Simulation summary

| crystal | symmetry | system | theory | remark | result | observed |
|---|---|---|---|---|---|---|
| CdCuF4 | I4/mcm | - | r2SCAN meta-GGA | - | max. atomic spin moment m_s 0.768 μB | - |
| CoNiZrTiO6 | R3 | - | DFT (PBEsol) | - | max. atomic spin moment m_s 2.498 μB; energy relative to the composition-weighted average of CoNiTi2O6 and CoNiZr2O6 in their R3 forms -1.727 meV per atom | - |
| H2MnO2 | C2/m | - | DFT-LDA | - | max. atomic spin moment m_s 4.792 μB | H2MnO2 (P-3m1): ordered moment = 4.95 μB (powder, for Mn, low-temperature magnetic structure determination) |
| MnBi2Se4 | P-1 | - | DFT (PBE) | not the ground state | max. atomic spin moment m_s 4.604 μB | MnBi2Se4 (C2/m): ordered moment = 3.45 μB (single crystal, for Mn, 4.2 K, single-crystal neutron diffraction) |
| CuAlCr4S8 | I-4m2 | - | DFT (PBE) | - | max. atomic spin moment m_s 2.669 μB | CuAlCr4S8 (orthorhombic distorted breathing pyrochlore, Imm2): ordered moment = 2.2 μB (for Cr, 2 K, powder neutron diffraction) |
| gamma-LiV2O5 | - | - | DFT (PBEsol) | - | max. atomic spin moment m_s 0.802 μB | - |
| CsH2PO4 | P21/m | neutral O interstitial, 32-atom cell | DFT-LDA | doubtful: the cell's symmetry or starting geometry may have kept it from a lower structure | max. atomic spin moment m_s 1.616 μB | - |
| Hf2TiCo3Ge2Si | Pm | - | DFT (PBE) | doubtful | max. atomic spin moment m_s 0.354 μB | - |
| In3Ga3As5Sb | P3m1 | neutral Ga vacancy (site 1 of 3), 36-atom cell | DFT-LDA | - | max. atomic spin moment m_s 0.270 μB | - |
| dysprosium orthoaluminate | R-3c | - | r2SCAN meta-GGA | - | max. atomic spin moment m_s 4.840 μB | DyAlO3 (Pnma): ordered moment = 8.2 μB (for Dy, 1.5 K) |
| tolbachite (copper dichloride) | - | Au substitutional on Cu, 16.7% Au substitution | PBE+D3(BJ) | - | max. atomic spin moment m_s 0.473 μB | - |
| TiGaCl6 | - | sheet | DFT (PBE) | - | max. atomic spin moment m_s 0.658 μB | - |